Calculated properties

* Bi8La7Ba (R-3m): r2SCAN+rVV10 heat of formation -1.2 eV/atom
* TiO2 (Pmmn): DFT-HSE06 calculated band gap 4.7 eV; vs expt.: TiO2 (anatase, I41/amd): band gap 3.3 eV (298 K, stated as direct)
* In2(CN2)3 (C2/m): r2SCAN+rVV10 total magnetic moment per atom 0.0 μ_B/atom
* B1 LuTe: DFT-r2SCAN calculated band gap 0.0 eV
* Pd2AsI2 (R3m): r2SCAN+rVV10 density ρ 7.35 g/cm³, ΔE vs. competing phases 44 meV per atom, cohesive energy per atom 3.24 eV/atom, density of states at the Fermi level 0.54 per eV per atom
* Hg4Pd (Im-3m): DFT-r2SCAN r2SCAN resistivity of a square wire of width 8 nm at 300 K 46.5 μΩ cm
* ScHoB4 (P6/mmm): DFT-r2SCAN density ρ 6.40 g/cm³, ΔE vs. competing phases 13 meV per atom, density of states at the Fermi level 0.29 per eV per atom
* LiNiIn2 (Fm-3m): DFT-r2SCAN density ρ 7.64 g/cm³, ΔE vs. competing phases 22 meV per atom, cohesive energy per atom 3.03 eV/atom, density of states at the Fermi level 0.25 per eV per atom
* Sr2Ni5Si3 (Ibam): r2SCAN+rVV10, from the Fermi surface directionally averaged Drude plasma energy 3.17 eV
* rorisite (CaClF): DFT-r2SCAN atomic volume 17 A^3/atom; vs expt.: volume 17.23 Å³/atom (diffraction)
* IrRb2As2 (Amm2): DFT-r2SCAN total magnetic moment per atom 0.0 μ_B/atom
* LaRh2Ge7 (Cmcm): DFT-r2SCAN atomic volume 20 A^3/atom